Calculated properties

According to PW91, hexagonal ZnS has a volume of 20.1 Å³/atom. In experiments on it, the volume is 19.81 Å³/atom (diffraction).

According to GGA-PBE, SnPbGe2Si16 in Pm (+1.5% biaxial strain in the (001) plane) has a lattice constant a of 6.933 Å, a lattice constant b of 4.063 Å, a lattice constant c of 16.32 Å, a density of 3.357 g/cm³, a mean distance to the nearest neighbour of 2.401 Å and a shortest distance from Ge to its first shell of neighbours of 2.430 Å.

At the CHGNet 0.3.0 (machine-learned potential) level, rhombohedral In2ZnCoLi4 in R3m ((10-10) in-plane biaxial strain of -0.8%) shows an energy relative to the unstrained cell of 0.311 meV/atom and a mean in-plane stress, positive in tension of -0.415 GPa.

According to MACE-MPA-0 (machine-learned potential), rhombohedral HfSnPb2O6 in R3m has a volume of 14.5 Å³/atom.

At the GGA-PBE level, tetragonal Sc2GaInN4 in P-42m (same cell size and shape as InGaAl2N4) shows a static dielectric constant of 10.7.

At the r²SCAN level, tetragonal AlGa2As3 in I-4m2 shows a volume of 22.8 Å³/atom.

At the GGA-PBE level, monoclinic ZnMgSiO4 in C2/m shows a volume of 10.9 Å³/atom.

According to LAK, tetragonal VSrEuO4 in I4mm has a largest spin moment on one atom of 6.232 μB.

At the GGA-PBE level, monoclinic TaHf2VO8 in P2/m shows a calculated band gap of 0.00 eV.

According to optB88-vdW, tetragonal ZnSn2Se3 in I4/mmm has a density of states within about 0.2 eV of the Fermi level of 0.073 states/eV per atom.

At the RPBE level, tetragonal CoZrAs in P42/mmc shows a volume of 17.8 Å³/atom.

At the RPBE level, rhombohedral Al2In2P3As in R3m ((0001) in-plane biaxial strain of -3.6%) shows a hole mass (harmonic mean over directions) of 0.253 m_e.

At the r²SCAN level, cubic Al2CuCo in Fm-3m shows a bulk modulus of 165 GPa.

At the GGA-PBEsol level, tetragonal SrH2GeO4 in I-42d shows a mean electron effective mass of 0.42 m_e.

At the PBE+D3(BJ) level, trigonal ordered In0.25Ga0.75S in P3m1 shows a hole mass (harmonic mean over directions) of 0.369 m_e.

According to revPBE, Na2Zn in I4/mcm has a density of states within about 0.2 eV of the Fermi level of 0.415 states/eV per atom.

According to GGA-PBEsol, InGaS3 in C2/m (+1% biaxial strain in the (001) plane, other dimensions held) (remark: doubtful) has a hole mass (harmonic mean over directions) of 1.004 m_e.

According to PBEsol0, orthorhombic Cu3AsS4 ((001) in-plane biaxial strain of -1.6%) has a calculated band gap of 1.80 eV. In experiments on unstrained Cu3AsS4 (Pmn21), the band gap is 1.24 eV.

According to GGA-PBEsol, Pb2ZrNbO6 in P4/mmm (+2% biaxial strain in the (001) plane, other dimensions held) has a density of states within about 0.2 eV of the Fermi level of 0.460 states/eV per atom, an energy relative to the unstrained cell of 13.65 meV/atom and a mean in-plane stress, positive in tension of 7.690 GPa.

According to GW (G₀W₀@PBE), tetragonal TaYO4 in P-4m2 (under 12 GPa) has a calculated band gap of 3.54 eV. Experimentally, TaYO4 (phase not stated) at ambient pressure has an optical gap of 5.2 eV (luminescence excitation spectrum).

At the PET-OMat-S (machine-learned potential) level, orthorhombic Al5Ni3Co2 in Cmmm shows a bulk modulus of 163 GPa.

At the GGA-PBEsol level, monoclinic Si3GeSn2 in Cm (-2.25% strain along [001], no Poisson relaxation) shows a mean distance to the nearest neighbour of 2.436 Å, a shortest distance from Sn to its first shell of neighbours of 2.516 Å and a longest distance from Sn to its first shell of neighbours of 2.739 Å.

At the rev-vdW-DF2 level, tetragonal Al3Mo in I4/mmm shows a density of states within about 0.2 eV of the Fermi level of 0.779 states/eV per atom and a mean Fermi velocity of 3.051 10⁵ m/s.

At the GGA-PBEsol level, zinc-blende BeO shows a density of 3.019 g/cm³, a mean distance to the nearest neighbour of 1.647 Å, a lattice constant a of 3.803 Å and a mean distance from the O site to its 4 nearest neighbours of 1.647 Å. When BeO (P63mc) is measured, the density is 3000 kg/m³ (300 K).